KN9Na2 [C2/m, monoclinic] by DFT (PBEsol) => volume 16.2 Å^3/atom
Sc6Bi2SbS3 [C2/m], -0.8% uniaxial strain along [010] by MACE-MPA-0 (machine-learned potential) => volume 21.6 Å^3/atom
InPd [Pm-3m, cubic] by MACE-MPA-0 (machine-learned potential) => volume 17.8 Å^3/atom
BaGePRu2 [I4mm, tetragonal] by r2SCAN meta-GGA => volume 20.6 Å^3/atom
Rh2Ni2Mg3In [Fmmm], +3% biaxial strain in the (100) plane by MS-PBEl => volume 15.2 Å^3/atom
Cd4MgS2Se3 [R3m, rhombohedral] by PBEsol+D3 => volume 26.1 Å^3/atom
zinc-blende SZn [F-43m, cubic] by DFT-LDA => volume 19.0 Å^3/atom [expt.: volume 19.78 Å³/atom (diffraction)]
AgPt2Y [I4/mmm, tetragonal] by DFT-LDA => volume 17.2 Å^3/atom